According to r2SCAN, Co₃Cu₅ in P6̄m2, no. 187 has a net magnetization of 0.71 Bohr magnetons per atom.
At the r2SCAN level, L10 MnPd (remark: not the ground state) shows a net magnetization of 2.29 Bohr magnetons per atom.
According to LDA, CrPS₄ in C2/m, no. 12 (under biaxial strain of -0.75% in the (001) plane) has a net magnetization of 0.50 Bohr magnetons per atom.
According to PBE+U, CrO₄Pb₂ in I4₁/acd, no. 142 has a net magnetization of 0.00 Bohr magnetons per atom.
At the PBE level, Ga₃V in Pm3̄n, no. 223 (under 15 GPa pressure) (remark: not the ground state) shows a net magnetization of 0.11 Bohr magnetons per atom.
At the PBE level, TiCr2Ge6 in C222 (-1.5% biaxial strain in the (001) plane) shows a net magnetization of 0.22 Bohr magnetons per atom.
At the PBE+U level, O₆TaV₂ in P4₂nm, no. 102 shows a net magnetization of 0.33 Bohr magnetons per atom.
At the r2SCAN level, Cr₄MgO₇ in C2/c, no. 15 shows a net magnetization of 1.00 Bohr magnetons per atom.
Experimentally, unstrained MnCoGa2 (Fm-3m) has a saturation moment per atom of 0.335 μB (5 K, magnetometry). According to PBE, MnCoGa2 in I4/mmm (-0.75% uniaxial strain along [001]) has a net magnetization of 0.00 Bohr magnetons per atom.
At the PW91 level, F₃FeNa in Cmcm, no. 63 (antiferromagnetic order between adjacent (001) planes) shows a net magnetization of 0.00 Bohr magnetons per atom.
At the PBE+U level, FeO₆Sn₂Tl in P4mm, no. 99 shows a net magnetization of 0.00 Bohr magnetons per atom.
At the LDA level, Fe₃Mn in P4/mmm, no. 123 shows a net magnetization of 1.81 Bohr magnetons per atom.
At the PBEsol level, Fe2CoNi in P4/mmm (-0.5% biaxial strain in the (001) plane) shows a net magnetization of 2.01 Bohr magnetons per atom.
According to LAK, Pt₃Se₈V in P3̄m1, no. 164 has a net magnetization of 0.15 Bohr magnetons per atom.
At the HSE06 level, Ba₃Mn₄O₁₂Pb in P3̄m1, no. 164 (remark: not the ground state) shows a net magnetization of 0.60 Bohr magnetons per atom.
At the PBE level, La2CoFeO6 in Fm-3m shows a net magnetization of 0.50 Bohr magnetons per atom.
According to optB88-vdW, Co₃Pd in C2/m, no. 12 (under biaxial strain of -1.5% in the (001) plane) has a net magnetization of 1.33 Bohr magnetons per atom.
At the PBE level, FeNi₆Pt in Fm3̄m, no. 225 shows a net magnetization of 0.87 Bohr magnetons per atom.
According to r2SCAN, CdFeO₄Pb₂ in Pmmm, no. 47 has a net magnetization of 0.45 Bohr magnetons per atom.
According to PBEsol, Co₅Ru in C2/m, no. 12 (under biaxial strain of -2% in the (100) plane) has a net magnetization of 1.16 Bohr magnetons per atom.
According to PBEsol, AlAuMn₂ in P4/mmm, no. 123 has a net magnetization of 0.00 Bohr magnetons per atom.
According to PBEsol, B2 CuGd has a net magnetization of 3.59 Bohr magnetons per atom.
At the PBE level, RbMnSb in P4/nmm shows a net magnetization of 0.00 Bohr magnetons per atom.
According to PBE, FeLi₂Te₂ in P4̄m2, no. 115 (under biaxial strain of +0.5% in the (001) plane) (remark: not the ground state) has a net magnetization of 0.80 Bohr magnetons per atom.